| formula | symmetry | experiment | theory | calculated E_g [eV] |
|---|---|---|---|---|
| Mo5W7 | Cmmm | - | r2SCAN | 0.00 |
| InNb2B | P6_3/mmc | - | r2SCAN+rVV10 | 0.00 |
| Ga15CoSi8Te8 | C2 | - | HSE06 | 0.58 |
| schafarzikite-type MgSb2O4 | - | - | DD-r2SCANH with spin-orbit coupling | 4.24 |
| Ba3Sn2 | P43212 | - | HSE06 with spin-orbit coupling | 0.71 |
| Rh5Ti4Ca | P4/mmm | - | r2SCAN | 0.00 |
| rocksalt GeSe | Fm-3m | GeSe (Pnma): band gap = 1.13 eV (single crystal, room-temperature absorption) | HSE06 | 0.15 |
| Cd2TeSe | I-42d | - | r2SCAN+rVV10 | 1.04 |